How well do first-principles methods describe SbCNS3F6 (P-1)?

Volume: calculated: r2SCAN+rVV10 15.56 Å³/atom | lab: 16.53 Å³/atom (173 K, diffraction)